Fe4P5O13 (P-1) was studied in HSE06 hybrid DFT (remark: not the ground state; doubtful: the cells may be in different spin or electronic states, so their differences needn't come from the stated change), where its largest on-site spin moment equals 4.148 Bohr magnetons.

CsCrAs2S7 (C2) was studied in PBEsol+SOC (remark: not the ground state), where its largest on-site spin moment equals 2.774 Bohr magnetons and its magnitude of the largest atomic orbital magnetic moment equals 0.024 Bohr magnetons.

CsKUBr6 (F-43m) was studied in HSE03, where its largest on-site spin moment equals 1.946 Bohr magnetons.

Sr2CoPO6 (Fm-3m) was studied in r2SCAN meta-GGA, where its largest on-site spin moment equals 2.963 Bohr magnetons.

Within r2SCAN+SOC, Cs2NaFeF6 (Fm-3m) is found to have a largest on-site spin moment of 4.261 Bohr magnetons and a magnitude of the largest atomic orbital magnetic moment of 0.011 Bohr magnetons.

LaNiO2 (R-3m) (with the lattice vectors of GdNiO2) was studied in HSE06 hybrid DFT, where its largest on-site spin moment equals 0.930 Bohr magnetons.

KCdCrBr6 (P312) (-0.5% biaxial strain parallel to (0001)) was studied in HSE06 hybrid DFT, where its largest on-site spin moment equals 3.056 Bohr magnetons, its total energy per atom referenced to zero strain equals 0.207 meV/atom and its average in-plane stress (tensile positive) equals -0.192 GPa.

Within rSCAN, HfCrRuAl (F-43m) (+1.6% biaxial strain parallel to (111)) is found to have a largest on-site spin moment of 3.289 Bohr magnetons.

Cu2CoCrO4 (P-3m1) (up-up-down spin configuration) was studied in HSE06 hybrid DFT, where its largest on-site spin moment equals 2.871 Bohr magnetons and its energy relative to the ferromagnetically initialized state equals -0.001 meV per Cr atom.

In the lab, unstrained KNiF3 (perovskite, Pm-3m) shows an ordered moment of 1.9 μB (for Ni, neutron diffraction). Within GGA-PBEsol, perovskite KNiF3 (Pm-3m) (+0.75% biaxial strain in the (001) plane) is found to have a largest on-site spin moment of 1.505 Bohr magnetons, a total energy per atom referenced to zero strain of 0.508 meV/atom and an average in-plane stress (tensile positive) of 1.357 GPa.

MnVCl4I2 (C2/m) was studied in HSE06 hybrid DFT, where its largest on-site spin moment equals 4.315 Bohr magnetons.

HgIrF6 (R-3) was studied in r2SCAN+rVV10, where its largest on-site spin moment equals 0.598 Bohr magnetons.

Zr2Ti2CrN5 (Cm) (spins parallel) was studied in DFT-LDA, where its largest on-site spin moment equals 1.734 Bohr magnetons.

In the lab, NiO (Fm-3m) shows an ordered moment of 1.698 μB (for Ni, 300 K, neutron powder diffraction). NiO (I4/mmm) was studied in SCAN (remark: not the ground state), where its largest on-site spin moment equals 1.704 Bohr magnetons.

Within TASK, Cs2RbMnO4 (Imm2) (moments aligned in the same direction) is found to have a largest on-site spin moment of 1.932 Bohr magnetons.

In the lab, unstrained KMnCl3 (β, Pnma) shows an ordered moment of 3.78 μB (for Mn, spiral magnetic structure). Within r2SCAN+rVV10, KMnCl3 (Pm-3m) (-3% biaxial strain in the (111) plane, other dimensions held) is found to have a largest on-site spin moment of 4.397 Bohr magnetons, a total energy per atom referenced to zero strain of 13.46 meV/atom and an average in-plane stress (tensile positive) of -3.148 GPa.

UPt (Cmcm) was studied in PBEsol+SOC (remark: doubtful: a label or description may not fit the structure that was computed), where its largest on-site spin moment equals 0.454 Bohr magnetons.

stibivanite (Sb2VO5) (C2/c) (FM) was studied in HSEsol, where its largest on-site spin moment equals 1.052 Bohr magnetons.

Within r2SCAN+rVV10, VPt2S6 (R-3) ((0001)-layered antiferromagnetic order) is found to have a largest on-site spin moment of 1.392 Bohr magnetons and a ΔE with respect to the FM-initialized state of 10.55 meV per V atom.

Within r2SCAN meta-GGA, NpO2 (Fm-3m) is found to have a largest on-site spin moment of 2.694 Bohr magnetons.

Within DFT-LDA, Mg2MnSe3 (Imm2) (up-up-down spin configuration) is found to have a largest on-site spin moment of 4.056 Bohr magnetons and an energy relative to the ferromagnetically initialized state of -59.15 meV per Mn atom.

PbVO3 (P21/m) (spins ferromagnetic) was studied in HSE06 hybrid DFT, where its largest on-site spin moment equals 1.028 Bohr magnetons.

Rb2FeBr5 (I4mm) was studied in HSE06 hybrid DFT (remark: not the ground state), where its largest on-site spin moment equals 3.979 Bohr magnetons.

Cr4VSe8 (P-3m1) was studied in HSE06 hybrid DFT, where its largest on-site spin moment equals 3.090 Bohr magnetons.

C10H22MnN4O16P4 (P-1) (at a pressure of 5 GPa) was studied in r2SCAN+rVV10+SOC, where its largest on-site spin moment equals 4.555 Bohr magnetons and its magnitude of the largest atomic orbital magnetic moment equals 0.001 Bohr magnetons.

Within PBEsol+U, CrAlF6 (P4/mmm) (120° magnetic spiral) is found to have a largest on-site spin moment of 2.921 Bohr magnetons.

Measurements on unstrained BiFeO3 (rhombohedrally distorted perovskite, R3c) find an ordered moment of 4.11 μB (single crystal, for Fe). Within rev-vdW-DF2, tetragonal BiFeO3 (ε_[110] = +2.4%, uniaxial) is found to have a largest on-site spin moment of 3.667 Bohr magnetons, a total energy per atom referenced to zero strain of 3.944 meV/atom and a σ_uniaxial (tensile > 0) of 4.092 GPa.

Within r2SCAN meta-GGA, Ba3NiO4 (R-3c) (+2% [0001] uniaxial strain, lateral dimensions fixed) is found to have a largest on-site spin moment of 1.374 Bohr magnetons, a total energy per atom referenced to zero strain of 1.870 meV/atom and a σ_uniaxial (tensile > 0) of 1.918 GPa.

Within GGA-PBEsol, Sc2MnGeO6 (R3) is found to have a largest on-site spin moment of 4.261 Bohr magnetons.

Within HSEsol, CrZn (P4/nmm) (spins up-down-up-down) is found to have a largest on-site spin moment of 1.308 Bohr magnetons.

Within GGA-PBEsol, Ag3VF7 (Cm) is found to have a largest on-site spin moment of 0.828 Bohr magnetons.

Within GGA-PBEsol, Rh8Co (I4/mmm) (at a pressure of 4 GPa) (remark: doubtful: two programs disagree under PBEsol) is found to have a largest on-site spin moment of 1.053 Bohr magnetons.